First-principles data

When the (100) surface of tetragonal TaTe4 (P4/mcc) is calculated with DFT-PBEsol, the surface energy is 0.15 J m⁻².
We ran hybrid DFT (HSE06) on monoclinic Sb3AsTe6 (Cm) and found that its computed direct gap Eg^dir is 0.59 eV.
We ran r²SCAN+rVV10 on ZnInAsSe (R3m) and found that its donor level depth EC − ED (hydrogenic model) is 6.0 meV, its effective Bohr radius of a hydrogenic donor is 96.5 Å and its static relative permittivity εr screening a point charge is 12.4.
When karrooite (Ti2MgO5) is calculated with hybrid DFT (HSE06), the smallest vertical energy difference, up to 5 eV, between the electron band and the next band near the conduction band edge in HSE06 is 0.14 eV.
We ran a learned potential, on slabs that it relaxed and DFT didn't on orthorhombic Zr4GeC2 (Cmcm) and found that its area-weighted surface energy of the Wulff shape (MLIP-relaxed slabs, no DFT relaxation) is 2.198 J m⁻², its fractional contribution of the dominant facet family to the Wulff surface area, using MLFF-relaxed rather than DFT-relaxed slabs is 45 %, its Wulff shape flatness (MLIP-relaxed slabs, no DFT relaxation) is 1.01, its equilibrium morphology elongation (slabs optimised with an ML potential, not with DFT) is 1.06 and its ECS sphericity from MLFF-relaxed slabs without DFT relaxation is 0.92.
When trigonal HfZnN2 (P3m1) (element: N, hole: whole) is calculated with r²SCAN, with a whole hole, the N K-edge E0 (first inflection, FCH) is 397.7 eV, the full-core-hole first-peak position in N 1s XAS is 399.9 eV, the X-ray absorption cross section at the first maximum of the nitrogen K edge in the full-core-hole approximation is 1.521 Mb and the N K-edge XANES main peak position with a full core hole is 404.4 eV.
We ran HSE06, as a correction to r²SCAN+rVV10 on the (102) surface of chalcopyrite-type CuPN2 (remark: a learned potential puts a cut that couldn't be used 0.13 J/m² lower) and found that its ionization energy of the lowest-energy surface (HSE06) is 5.97 eV and its E_vac − EC (HSE06) is 2.70 eV.
When cubic ordered AlSb0.75As0.25 (P-43m) is calculated with hybrid DFT (HSE06), the computed direct gap Eg^dir is 1.57 eV and the computed band gap with SOC is 1.22 eV.
When monoclinic Sn3BaS4 (Pm) is calculated with hybrid DFT (HSE06), the computed direct gap Eg^dir is 1.28 eV.
We ran DFT (r2SCAN) on monoclinic ZnMg8N6 (C2/m) and found that its atomic volume is 11.5 Å3/atom.
When Dy4GeSe3 (I4/mmm) is calculated with DFT (r2SCAN), the shear modulus is 52 GPa and the modulus of elasticity in tension is 129 GPa.
When trigonal ordered Mg0.2Zn0.8O (P3m1) is calculated with r²SCAN+rVV10, the computed direct gap Eg^dir is 1.41 eV. Measurements on Mg0.2Zn0.8O (alloy, Fm-3m) find a smallest direct gap of 4.73 eV (film, abstract says band gap).